DFT results

Within a learned potential, on a structure that the potential relaxed and DFT didn't, BaSc4RuIr3 (P4/nmm) is found to have a V_MLIP (MLIP-relaxed geometry, not DFT-relaxed) of 20.05 A^3/atom, a formation energy from a machine-learning potential on its own relaxed structure without DFT relaxation of -0.781 eV atom⁻¹ and a machine-learned force field energy above the hull of competing phases (MLFF-optimised geometry, not optimised by DFT) of 100 meV per atom. ReMgN2 (P6_3/mmc) was studied in a learned potential, on a structure that the potential relaxed and DFT didn't, where its V_MLIP (MLIP-relaxed geometry, not DFT-relaxed) equals 9.61 A^3/atom, its formation energy from a machine-learning potential on its own relaxed structure without DFT relaxation equals -0.351 eV atom⁻¹ and its machine-learned force field energy above the hull of competing phases (MLFF-optimised geometry, not optimised by DFT) equals 85 meV per atom. AlZnCdPt6Si8 (P3m1) was studied in a learned potential, on a structure that the potential relaxed and DFT didn't, where its V_MLIP (MLIP-relaxed geometry, not DFT-relaxed) equals 16.33 A^3/atom, its formation energy from a machine-learning potential on its own relaxed structure without DFT relaxation equals -0.450 eV atom⁻¹ and its machine-learned force field energy above the hull of competing phases (MLFF-optimised geometry, not optimised by DFT) equals 78 meV per atom. Within a learned potential, on a structure that the potential relaxed and DFT didn't, Be2Y3LaSi2N8 (P-4) is found to have a V_MLIP (MLIP-relaxed geometry, not DFT-relaxed) of 11.66 A^3/atom, a formation energy from a machine-learning potential on its own relaxed structure without DFT relaxation of -1.308 eV atom⁻¹ and a machine-learned force field energy above the hull of competing phases (MLFF-optimised geometry, not optimised by DFT) of 302 meV per atom. tantala (Fm-3m) was studied in a learned potential, on a structure that the potential relaxed and DFT didn't, where its V_MLIP (MLIP-relaxed geometry, not DFT-relaxed) equals 15.95 A^3/atom, its formation energy from a machine-learning potential on its own relaxed structure without DFT relaxation equals -3.027 eV atom⁻¹ and its machine-learned force field energy above the hull of competing phases (MLFF-optimised geometry, not optimised by DFT) equals 60 meV per atom. When Ta2O5 (Pmmm) is measured, the volume is 12.73 Å³/atom (diffraction). When Ta2O5 (β) is measured, the formation enthalpy is -489 kcal/mol (powder, 298.15 K, combustion bomb calorimetry). Sn6Cd6IrLa4 (Im-3m) was studied in a learned potential, on a structure that the potential relaxed and DFT didn't, where its V_MLIP (MLIP-relaxed geometry, not DFT-relaxed) equals 24.31 A^3/atom, its formation energy from a machine-learning potential on its own relaxed structure without DFT relaxation equals -0.573 eV atom⁻¹ and its machine-learned force field energy above the hull of competing phases (MLFF-optimised geometry, not optimised by DFT) equals 22 meV per atom. Sc3N5 (P4/mmm) was studied in a learned potential, on a structure that the potential relaxed and DFT didn't, where its V_MLIP (MLIP-relaxed geometry, not DFT-relaxed) equals 12.90 A^3/atom, its formation energy from a machine-learning potential on its own relaxed structure without DFT relaxation equals -1.402 eV atom⁻¹ and its machine-learned force field energy above the hull of competing phases (MLFF-optimised geometry, not optimised by DFT) equals 203 meV per atom. Within a learned potential, on a structure that the potential relaxed and DFT didn't, Mo6NbAl3N12 (P312) is found to have a V_MLIP (MLIP-relaxed geometry, not DFT-relaxed) of 9.82 A^3/atom, a formation energy from a machine-learning potential on its own relaxed structure without DFT relaxation of -0.768 eV atom⁻¹ and a machine-learned force field energy above the hull of competing phases (MLFF-optimised geometry, not optimised by DFT) of 67 meV per atom. LiCa2YS4 (Cmmm) was studied in a learned potential, on a structure that the potential relaxed and DFT didn't, where its V_MLIP (MLIP-relaxed geometry, not DFT-relaxed) equals 21.68 A^3/atom, its formation energy from a machine-learning potential on its own relaxed structure without DFT relaxation equals -2.302 eV atom⁻¹ and its machine-learned force field energy above the hull of competing phases (MLFF-optimised geometry, not optimised by DFT) equals 13 meV per atom. Mg2Zr7P9 (P-31m) was studied in a learned potential, on a structure that the potential relaxed and DFT didn't, where its V_MLIP (MLIP-relaxed geometry, not DFT-relaxed) equals 18.26 A^3/atom, its formation energy from a machine-learning potential on its own relaxed structure without DFT relaxation equals -1.317 eV atom⁻¹ and its machine-learned force field energy above the hull of competing phases (MLFF-optimised geometry, not optimised by DFT) equals 31 meV per atom. Within a learned potential, on a structure that the potential relaxed and DFT didn't, Ni3Pr3Sb4 (I-43d) is found to have a V_MLIP (MLIP-relaxed geometry, not DFT-relaxed) of 21.82 A^3/atom, a formation energy from a machine-learning potential on its own relaxed structure without DFT relaxation of -0.914 eV atom⁻¹ and a machine-learned force field energy above the hull of competing phases (MLFF-optimised geometry, not optimised by DFT) of 16 meV per atom. Within a learned potential, on a structure that the potential relaxed and DFT didn't, Ge2Sb2Te3 (R-3m) is found to have a V_MLIP (MLIP-relaxed geometry, not DFT-relaxed) of 27.40 A^3/atom, a formation energy from a machine-learning potential on its own relaxed structure without DFT relaxation of -0.026 eV atom⁻¹ and a machine-learned force field energy above the hull of competing phases (MLFF-optimised geometry, not optimised by DFT) of 65 meV per atom. NbTiTe4 (Cmcm) was studied in a learned potential, on a structure that the potential relaxed and DFT didn't, where its V_MLIP (MLIP-relaxed geometry, not DFT-relaxed) equals 26.38 A^3/atom, its formation energy from a machine-learning potential on its own relaxed structure without DFT relaxation equals -0.630 eV atom⁻¹ and its machine-learned force field energy above the hull of competing phases (MLFF-optimised geometry, not optimised by DFT) equals 48 meV per atom. Within a learned potential, on a structure that the potential relaxed and DFT didn't, Nb4ON4 (I4/m) is found to have a V_MLIP (MLIP-relaxed geometry, not DFT-relaxed) of 10.98 A^3/atom, a formation energy from a machine-learning potential on its own relaxed structure without DFT relaxation of -1.366 eV atom⁻¹ and a machine-learned force field energy above the hull of competing phases (MLFF-optimised geometry, not optimised by DFT) of 112 meV per atom. Ru4Ta3O14 (P42/mnm) was studied in a learned potential, on a structure that the potential relaxed and DFT didn't, where its V_MLIP (MLIP-relaxed geometry, not DFT-relaxed) equals 10.95 A^3/atom, its formation energy from a machine-learning potential on its own relaxed structure without DFT relaxation equals -2.014 eV atom⁻¹ and its machine-learned force field energy above the hull of competing phases (MLFF-optimised geometry, not optimised by DFT) equals 31 meV per atom. Within a learned potential, on a structure that the potential relaxed and DFT didn't, Sr4MgCrTi2O12 (P4mm) is found to have a V_MLIP (MLIP-relaxed geometry, not DFT-relaxed) of 11.77 A^3/atom, a formation energy from a machine-learning potential on its own relaxed structure without DFT relaxation of -3.035 eV atom⁻¹ and a machine-learned force field energy above the hull of competing phases (MLFF-optimised geometry, not optimised by DFT) of 71 meV per atom.